How well do first-principles methods describe NH4Li(NH3)4PNH2S3·NH3 (P-1)?

Volume
- calculated, r2SCAN+rVV10: 9.4 Å³/atom
- expt.: 9.97 Å³/atom (diffraction)